{"compound": "SiGe", "space_group": "P3m1", "system": "neutral Si vacancy, 36-atom cell, Si-rich", "method": "DFT (PBE)", "remark": "doubtful", "defect formation enthalpy ΔH_f [eV]": 2.17}
{"compound": "Pb3C2Ge", "space_group": "P3m1", "system": "(11-20) surface, 5.9 Å film", "method": "DFT (PBEsol)", "average DOS within approximately ±0.2 eV of the Fermi level [states/eV per atom]": 0.227}
{"compound": "BiSbTe3", "space_group": "P21/m", "system": "sheet, 1 layer", "method": "PBE+D3(BJ)", "cleavage energy E_cl [J m-2]": 0.47}
{"compound": "beta-germanium nitride(0001) surface", "space_group": "P63/m", "system": "7.7 Å thick layer", "method": "DFT (PBEsol)", "surface energy γ [J m-2]": 2.17}
{"compound": "Ru3Ir", "space_group": "Pm-3m", "method": "PET-OMAD-S (machine-learned potential)", "G_Hill [GPa]": 234.6, "Hill Young's modulus E_H [GPa]": 568.9, "ΔE_mix vs. Fm-3m Ir and Fm-3m Ru [meV/atom]": -47.81, "ν_H": 0.212, "longitudinal wave velocity of the polycrystalline aggregate [km/s]": 6.499, "polycrystalline shear wave velocity [km/s]": 3.927}
{"compound": "rhombohedral CaB2SnO6", "space_group": "R-3", "method": "PBE+D3(BJ)", "remark": "doubtful: it includes the strain energy of another functional's geometry", "formation energy [eV/atom]": -2.45}
{"compound": "tetragonal ordered Ba0.25Sr0.75FCl", "space_group": "I4mm", "method": "DFT (PBE)", "D_calc [g/cc]": 4.001, "mean nearest-neighbor separation [Å]": 2.739, "length of lattice vector a [Å]": 6.001, "cell length c [Å]": 14.24, "average nearest-neighbor distance around Sr (CN = 4) [Å]": 2.528, "average nearest-neighbor distance around Ba (CN = 4) [Å]": 2.657}
{"compound": "hexagonal mercury sulfide", "space_group": "P63mc", "method": "hybrid DFT (HSE06)", "calculated minimum direct band gap [eV]": 0.466, "measured": "HgS (P3221): band gap 2.27 eV (roughly, an optical gap, at an unstated temperature)"}
{"compound": "rhombohedral ordered Ga0.8Al0.2P0.4As0.6(11-20) surface", "space_group": "R3m", "system": "5.9 Å thick layer", "method": "DFT (LDA)", "mean nearest-neighbor separation [Å]": 2.373, "slab thickness between the outermost nuclei [Å]": 4.481, "shortest interatomic distance [Å]": 2.300}
{"compound": "rhombohedral intermetallic PdZnAl4", "space_group": "R-3m", "method": "PET-MAD-S 1.6 (machine-learned potential)", "single-crystal elastic constant C44 [GPa]": 51.44, "ν_H": 0.271, "longitudinal wave velocity of the polycrystalline aggregate [km/s]": 6.048, "polycrystalline shear wave velocity [km/s]": 3.391, "Debye temperature derived from elastic moduli [K]": 434.6}
{"compound": "orthorhombic CuSi2N3(110) surface", "space_group": "Cmc21", "system": "14.2 Å thick layer", "method": "DFT (r2SCAN)", "surface energy γ [J m-2]": 1.67}
{"compound": "trigonal In2AlAsSb2", "space_group": "P3m1", "system": "Sn at the Sb position (Sn_Sb) (next to 1 Al and 3 In), 1/8 substitution", "method": "DFT (PBEsol)", "remark": "doubtful", "substitution energy E_sub [eV]": 0.60}
{"compound": "A-type cerium sesquioxide(0001) surface", "system": "11.9 Å thick layer", "method": "MACE-MPA-0 (machine-learned potential)", "surface energy γ [J m-2]": 0.65}
{"compound": "cubic carbon(110) surface", "space_group": "Fd-3m", "system": "H-capped slab of thickness 5.1 Å", "method": "PBE0@PBE", "VBM depth below vacuum [eV]": 4.46}
{"compound": "CaV2O6", "space_group": "C2/m", "system": "(110) surface, 13.8 Å film", "method": "DFT (PBE)", "mean nearest-neighbor separation [Å]": 1.770, "slab thickness between the outermost nuclei [Å]": 12.92, "shortest interatomic distance [Å]": 1.636}
{"compound": "monoclinic In2Ga4SeS5", "space_group": "Cm", "system": "freestanding sheet, layer count 1", "method": "PBE0@PBE", "calculated minimum direct band gap [eV]": 3.608}
{"compound": "TiSiCO6", "space_group": "P2", "method": "B3LYP", "remark": "doubtful: it includes the strain energy of another functional's geometry", "mixing energy relative to TiSi2O6 and TiC2O6 in the C222 structure [meV/atom]": -3.903}
{"compound": "monoclinic Hf2ZrS4Se2", "space_group": "C2/m", "method": "vdW-DF-cx", "hole conductivity effective mass (directional harmonic mean) [m_e]": 0.417}
{"compound": "orthorhombic PbSnSSe", "space_group": "Pmm2", "system": "neutral vacancy on the Pb sublattice (V_Pb), 32-atom simulation cell", "method": "DFT (r2SCAN)", "average displacement of first-nearest-neighbor atoms away from the defect site [Å]": -0.005, "maximum host-atom displacement [Å]": 0.141}
{"compound": "KSbS2", "space_group": "C2/c", "system": "(001) surface, 8.9 Å film", "method": "HSE06@PBE", "VBM depth below vacuum [eV]": 5.13}
{"compound": "monoclinic NiP2SnSe6", "space_group": "C2", "system": "freestanding sheet, 2-layer-thick film", "method": "rev-vdW-DF2", "cleavage energy E_cl [J m-2]": 0.30}
{"compound": "monoclinic HfMoN2O2(001) surface", "space_group": "C2/m", "system": "13.0 Å thick layer", "method": "PBE0@PBE", "calculated bandgap [eV]": 3.16}
{"compound": "Ir2P", "system": "(111) film, about 10 Å thick, with Rh for the outermost Ir", "method": "optB88-vdW", "calculated bandgap [eV]": 0.00}
{"compound": "hexagonal NbWS2Se2", "space_group": "P-6m2", "system": "P at the S position (P_S), 1/8 substitution", "method": "optB88-vdW", "average DOS within approximately ±0.4 eV of the Fermi level [states/eV per atom]": 0.470}
{"compound": "rhombohedral CuInSTe", "space_group": "R3m", "method": "DFT (PBEsol)", "average DOS within approximately ±0.4 eV of the Fermi level [states/eV per atom]": 0.279}
{"compound": "monoclinic ordered PtS0.5Se1.5", "space_group": "Pm", "system": "freestanding sheet, layer count 1", "method": "r2SCAN+D3(BJ)", "mean nearest-neighbor separation [Å]": 2.451, "vertical distance between the top and bottom atoms [Å]": 2.723, "length of lattice vector a [Å]": 3.645, "unit-cell edge length b [Å]": 6.313}
{"compound": "monoclinic ordered Hf0.5Ti0.5MoSi2(100) surface", "space_group": "C2/m", "system": "12.5 Å thick layer", "method": "DFT (r2SCAN)", "surface energy γ [J m-2]": 2.24}
{"compound": "tetragonal HfSiS", "space_group": "P4/nmm", "method": "RPBE", "remark": "doubtful: it includes the strain energy of another functional's geometry", "formation energy [eV/atom]": -1.04}
{"compound": "Os2Ru2GeSn3", "space_group": "P1", "method": "AM05", "mean atomic volume [Å³/atom]": 16.3}
{"compound": "TiVS2", "system": "(010) film, about 12 Å thick (on the ordered crystal's own axes)", "method": "DFT (r2SCAN)", "vacuum work function [eV]": 3.01}
{"compound": "alpha-molybdenum disilicide(001) surface", "space_group": "I4/mmm", "system": "7.8 Å thick layer", "method": "DFT (PBE)", "average DOS within approximately ±0.2 eV of the Fermi level [states/eV per atom]": 0.467}
{"compound": "tetragonal ordered Ge0.5SiSn0.5C(100) surface", "space_group": "I-4m2", "system": "3.5 Å thick layer", "method": "WC", "VBM depth below vacuum [eV]": 4.04}